First-principles data

| formula | space group | case | theory | remark | result | expt. |
|---|---|---|---|---|---|---|
| Pd2TeS3 (001) surface | P2_1, #4 | 12.4 Å slab | GGA-PBE | doubtful: the cells may differ in a second way, such as a distortion that only some of them made, so their differences needn't come from the stated change | E_surf -0.21 J m⁻² | - |
| HfZrSiGeO8 | I-4m2, #119 | neutral oxygen-site vacancy (next to 1 Ge), supercell size: 36 atoms | GGA-PBEsol | - | theoretical largest gap near E_F 3.342 eV; theoretical E_LUMO − E_HOMO 3.342 eV | - |
| ZrB2 (zirconium boride) | Cmmm, #65 | - | PET-MAD-S 1.6 (machine-learned potential) | - | mean atomic volume 10.3 Å3/atom | ZrB2 (P6/mmm): volume = 10.18 Å³/atom (diffraction) |
| ZrCuSiP | P4/nmm | (100) surface, 3.6 Å film | GGA-PBEsol | - | E_surf 1.82 J m⁻² | - |